compound	symmetry	case	method	remark	highest-frequency Γ mode without LO–TO splitting [cm⁻¹]	lab value
WCoNi6	Fmmm	-	EAM (force field)	without LO-TO splitting	313	-
orthorhombic Sr$_{2}$Bi$_{2}$S$_{7}$	Imma	-	SevenNet-0 (machine-learned potential)	without LO-TO splitting	297	-
monoclinic Ti$_{3}$MoSi$_{4}$	Pm	-	SevenNet-l3i5 (machine-learned potential)	without LO-TO splitting	450	-
tetragonal BeHg$_{3}$S$_{4}$	I-42m	-	DFT (PBEsol)	without LO-TO splitting	506	-
monoclinic Sc$_{6}$Zn$_{6}$In$_{2}$Sn	C2/m	-	SevenNet-l3i5 (machine-learned potential)	without LO-TO splitting	211	-
monoclinic Cr$_{2}$Mo$_{5}$	C2/m	-	MACE-MPA-0 (machine-learned potential)	without LO-TO splitting	252	-
hexagonal ordered Si$_{0.5}$Ge$_{0.5}$	P-6m2	ε$_{biax}$ = +1.5% in the (10-10) plane	Tersoff (force field)	without LO-TO splitting	483	Si0.5Ge0.5 (diamond-type random alloy, Fd-3m): highest zone-centre phonon 490 cm⁻¹ (film, 300 K, Raman scattering)
trigonal Cd$_{3}$Mg$_{5}$S$_{4}$Se$_{4}$	P3m1	-	MACE-MPA-0 (machine-learned potential)	without LO-TO splitting	363	-
C9H8INO2S	P-1	at 1.5 GPa	rVV10	without LO-TO splitting	3075	-
trigonal Cs$_{2}$LiCrH$_{6}$	P-3m1	-	DFT (PBEsol)	without LO-TO splitting	1494	-
triclinic Pd$_{7}$Al	P-1	-	GFN1-xTB (tight binding)	without LO-TO splitting	201	-
orthorhombic CO$_{2}$	Pbcn	pressurized to 2 GPa	r2SCAN+D3(BJ)	without LO-TO splitting	2414	CO2 (alpha-CO2 (cubic), Pa-3): highest zone-centre phonon 2344 cm⁻¹ (film, 65 K, infrared transmission spectroscopy)
orthorhombic CBr$_{2}$Se$_{4}$	Pna2$_{1}$	pressurized to 1 GPa	MACE-MPA-0+D3(BJ) (machine-learned potential)	doubtful: it relaxed to a cell whose proportions differ from the given one's by over 8%; without LO-TO splitting	749	-
tetragonal PbSiP$_{2}$	I-42d	-	DFT (PBEsol)	without LO-TO splitting	492	-
BaMg2LaMn	P4/mmm	-	SevenNet-l3i5 (machine-learned potential)	without LO-TO splitting	225	-
tetragonal PtS	-	+1.5% biaxial (001) strain at constant perpendicular cell length	DFT-LDA	without LO-TO splitting	475	-